Computed values

We ran r2SCAN on Li2GdPt2As2 (R-3m) and found that its ΔH_f is -1.00 eV per atom.
We ran r2SCAN+rVV10 on InSb (R-3m) and found that its mean atomic volume is 35.0 Å³ per atom. Experiment gives InSb (F-43m) a volume of 33.85 Å³/atom (diffraction).